First-principles data

| Formula | Symmetry | Case | Method | Remark | Result | observed |
|---|---|---|---|---|---|---|
| Rb2TlPO4 | Imm2 | - | r2SCAN | - | average electron effective mass 1.12 m_0 | - |
| monoclinic Si | #12 | - | PET-OMat-S (machine-learned potential) | without LO-TO splitting | top zone-centre optical mode 522 cm-1 | Si (diamond cubic, Fd-3m): highest zone-centre phonon = 520 cm⁻¹ (single crystal, micro-Raman) |
| orthorhombic Ir3Fe3Pd | #63 | - | r2SCAN | - | total magnetic moment per atom 0.00 μB/atom | - |
| ScF3 | P63/mmc | - | r2SCAN | - | harmonic average of the effective mass of holes over crystal directions 2.142 m_0 | - |
| SiH4 | C2/c | at 6 GPa | LDA | - | calculated band gap 3.71 eV | - |
| rhombohedral Rb3K2AuSb2 | #166 | - | r²SCAN+SOC | - | harmonic average of the effective mass of holes over crystal directions 0.830 m_0 | - |
| tetragonal MnCo4Fe4 | #139 | - | PBEsol | doubtful; without LO-TO splitting | top zone-centre optical mode 292 cm-1 | - |
| trigonal KNiGaF6 | #149 | spins up-up-down | mBEEF | - | total magnetic moment per atom 0.07 μB/atom | - |
| cubic In6Al2O | #225 | on the lattice of Y6Al2O | TM | - | N(E) within ~0.2 eV of EF 0.474 states/eV per atom | - |
| NbS2 | P63mc | - | LDA | - | N(E) within ~0.2 eV of EF 0.623 states/eV per atom | - |
| tetragonal TaPd2Cu | #139 | - | HSE06 | without LO-TO splitting | top zone-centre optical mode 223 cm-1 | - |
| trigonal Hf2Sn3S4Se6 | #156 | +0.75% biaxial strain in the (0001) plane | B3LYP | - | calculated smallest direct gap 2.193 eV | - |
| tetragonal NbPd | #129 | - | r2SCAN | - | atomic volume 16.5 A^3/atom | - |
| orthorhombic Hf2ZrFe4Ge4 | #71 | - | PBEsol+DMFT | - | highest long-lived on-site d-electron moment in the paramagnetic (PM) phase 0.689 μ_B; maximum instantaneous local moment of a d shell 1.870 μ_B; QP mass enhancement 1.730 | - |
| WMo2Se2Te4 | P3m1 | - | HSE06 | doubtful: it includes the strain energy of another functional's geometry | enthalpy of formation -0.40 eV/atom | - |
| hexagonal Nb2AlN | #194 | -2.4% biaxial strain in the (10-10) plane | MACE-MPA-0 (machine-learned potential) | - | strain-induced change in total energy 12.27 meV per atom; average in-plane normal stress (+ tensile, − compressive) -6.173 GPa | - |